[HSE06] Cr6InP (space group Pm-3, #200): computed band gap = 0.00 eV
[HSE06] Sr2AsBr (space group R-3m, #166), same cell size and shape as Sr2AsCl: computed band gap = 2.03 eV
[r2SCAN] Ca2Ta2O7 (space group Fd-3m), -1% uniaxial strain along [110]: computed band gap = 2.69 eV
[GW (G0W0 from r2SCAN)] MgBe3Se4 (space group P-43m, #215): computed band gap = 4.17 eV
[N12] Ca2Ni6SnC (space group R-3m): computed band gap = 0.00 eV
[sX-LDA] Li3VO4 (space group P2/c, #13), [010] axis strained uniaxially by -2%: computed band gap = 3.74 eV; vs observed: unstrained Li3VO4 (Pmn21): optical gap 3.87 eV (single crystal, UV-visible transmission edge)
[HSE12] Cu7Al (space group I4/mmm, #139): computed band gap = 0.00 eV
[HSE06] Ni2Cu2Al3 (space group I4mm, #107): computed band gap = 0.00 eV
[LDA] ScPt2Pb (space group Cmcm): computed band gap = 0.00 eV
[PBEsol+DMFT] Nb2AlMo (space group Fm-3m): computed band gap = 0.00 eV
[DD-r2SCANH] BaTeBr6 (space group C2/m, #12): computed band gap = 2.05 eV
[r2SCAN+D4] C3H5NO2 (space group P-1): computed band gap = 5.88 eV
[PBEsol] Ni2GeSi (space group P21/m, #11), (001) biaxial strain, ε∥ = +2%, ε⊥ = 0: computed band gap = 0.00 eV
[PBEsol+DMFT] YPd2Ge2 (space group I4/mmm, #139): computed band gap = 0.00 eV
[PBEsol0] Pb3Si3N8 (space group P-6), +0.8% biaxial strain in the (0001) plane: computed band gap = 1.86 eV
[HISS] In3PAs2 (space group Pm, #6), Pm chemical order, 50% hetero-pairs (remark: doubtful: the k-mesh, or the interpolation on it, may be too coarse): computed band gap = 1.01 eV; vs observed: In3PAs2 (alloy, F-43m): band gap 0.7 eV (0 K, transmission edge and photoluminescence)
[HSE06] ZnSnBi2 (space group P4/mmm, #123): computed band gap = 0.00 eV
[rev-vdW-DF2] CH3SiNO (space group Pnma), +2% biaxial strain in the (001) plane: computed band gap = 5.95 eV
[HSE06] Ta3TiV2Pt2 (space group I4mm, #107): computed band gap = 0.00 eV
[HSE06] Zr6AgAu (space group Pm-3, #200): computed band gap = 0.00 eV
[LAK] TaGe (space group F-43m, #216): computed band gap = 0.00 eV
[PBEsol+DMFT] Mn6Bi2P (space group P-62m, #189): computed band gap = 0.00 eV
[PBE0+SOC] In3Ga3Se4Te2 (space group Cm, #8): computed band gap = 1.71 eV
[BEEF-vdW] Li5HF4 (space group R-3m, #166): computed band gap = 5.73 eV
[HSE06] BeHg4Te5 (space group I-4, #82), (001) plane strained biaxially by +0.8%: computed band gap = 0.59 eV
[LAK] Ca2ScNbO6 (space group Fm-3m, #225): computed band gap = 3.32 eV
[TASK] LaRu2SiP (space group I4mm, #107): computed band gap = 0.00 eV
[PBEsol] Cs2ZnClI3 (space group Immm): computed band gap = 1.73 eV
[r2SCAN+D3(BJ)] Mg2Al2Se5 (space group P-3m1, #164): computed band gap = 1.90 eV
[r2SCAN+D3(BJ)] C4H12Br4FeAs (space group F-43m, #216): computed band gap = 1.87 eV
[HSE06] W3MoCu2Al10 (space group P4/mmm), +0.5% biaxial strain in the (001) plane: computed band gap = 0.00 eV
[HSE06] K2AgAuTe2 (space group C2/m, #12): computed band gap = 2.58 eV